First-principles data

crystal  space group  case  method  remark  calculated E_g (direct) [eV]  experimental value
tetragonal PbZnPF  P4/nmm  -  HSE06@PBE  -  0.911  -
alpha-GeSe  Pnma  -  HSE06@PBE  -  1.505  smallest direct gap = 1.15 eV (single crystal, room-temperature absorption)
PtS2  P-3m1  sheet, 2 layers  HSE  -  1.923  -
MgCrO4  I41/amd  (110) surface, 9.4 Å film  AM05  doubtful  1.912  -
monoclinic ordered Ga0.5Al0.5P0.75As0.25  Cm  -  HSE06@PBE  -  2.349  -
CdP2  Pna21  -  HSE06@PBE  -  2.386  CdP2 (P43212): band gap = 2.02 eV (single crystal, 293 K)
NaCl-type tin selenide (1 1 0)  -  8.4 Å film  rev-vdW-DF2  -  0.768  bulk SnSe (orthorhombic layered Pmcn, Pnma): smallest direct gap = 1.05 eV (300 K, polarised white-light reflection/transmission)
rhombohedral ordered Cd0.5Hg0.5Se0.5Te0.5 (11-20)  R3m  4.5 Å film  HSEsol  -  2.342  -
galena (lead sulfide)  Fm-3m  (0 0 1) slab, 14.8 Å film  HSE06@PBE  -  1.227  bulk PbS (rocksalt, Fm-3m): smallest direct gap = 0.41 eV (300 K)
monoclinic GeSi2N4 (0 1 0)  P21/m  5.9 Å film  r²SCAN  -  1.946  -
thallium bismuth telluride  -  (11-20) thin film, about 11 Å thick  r²SCAN+rVV10  doubtful: the gap is so narrow that the bands may be crossed or inverted  0.350  -
hexagonal ordered Mg0.5Zn0.5O (11-20)  P-6m2  7.0 Å film  DFT-LDA  -  2.336  Mg0.5Zn0.5O (alloy, P63mc): band gap = 4.5 eV (film)
rhombohedral WSSe  R3m  -  PBE+D3(BJ)  -  1.810  WSSe (alloy, P63/mmc): optical gap = 1.77 eV (1 layer, micro-photoluminescence peak)
rhombohedral sodium yttrium oxide (11-20)  R-3m  3.4 Å film  HSE06@PBE  -  4.054  -
ferroelectric LiTaO3  R3c  (11-20) surface, 7.7 Å film  GGA-PBEsol  -  3.139  bulk LiTaO3 (R3c): smallest direct gap = 4.9 eV (298 K)
cubic aluminum antimonide (1 1 0)  -  4.4 Å film  HSE06@PBE  -  2.195  bulk AlSb (zincblende, F-43m): smallest direct gap = 2.22 eV (298 K, electroreflectance)